Simulation summary

| Crystal | Symmetry | Functional | Remark | Energy of formation [eV per atom] | observed |
|---|---|---|---|---|---|
| CoIr3Sb4Se4 | R3 | hybrid DFT (HSE06) | - | -0.56 | - |
| In8PAs3Sb4 | R3m, no. 160 | DFT (PBEsol) | - | -0.10 | - |
| Na2KCsSe2 | P4mm, no. 99 | PET-OMat-S (machine-learned potential) | - | -1.09 | - |
| Ti2LaNaO6 | C2/m, no. 12 | DFT (PBEsol) | - | -3.04 | - |
| V4GeSiN2 | P-6m2, no. 187 | WC | doubtful: it includes the strain energy of another functional's geometry | -0.85 | - |
| Pb3STeSe | C2/m, no. 12 | vdW-DF-cx | doubtful: it includes the strain energy of another functional's geometry | -0.50 | - |
| Cd2OSe | I-42d, no. 122 | hybrid DFT (HSE06) | - | -0.84 | - |
| hexagonal MgB2 | - | RPA@r2SCAN | - | -0.18 | formation enthalpy = -51.5 kJ/mol (calorimetry) |